CsTmO2 [No. 166] by DFT (PBEsol) -> average volume per atom 18 Å^3/atom
Nb2V2Pt [No. 10], superlattice, 1/1 stacking by PET-MAD-S 1.6 (machine-learned potential) -> E_f -0.2 eV per atom
TaOF2 [No. 123] by DFT-LDA -> DOS near EF (about ±0.4 eV) 0.442 states/eV per atom
YCu3AsP [No. 164], superlattice, 2/2 stacking by SCAN+rVV10 -> calculated band gap 0.0 eV
NiPtZn6 [No. 123], superlattice, 1/1 stacking by HSE06 hybrid DFT (remark: doubtful: it includes the strain energy of another functional's geometry) -> E_f -0.3 eV per atom
SnGeS4 [I-4], 1 + 1 superlattice by DFT (PBEsol) -> average electron effective mass 0.34 m0
Cr3Si-type Mo3Si by PET-OMat-S (machine-learned potential) -> average volume per atom 15 Å^3/atom; vs experiment: volume 14.64 Å³/atom (diffraction)
CuBS2 [I-42d] by DFT (PBEsol) -> E_f -0.4 eV per atom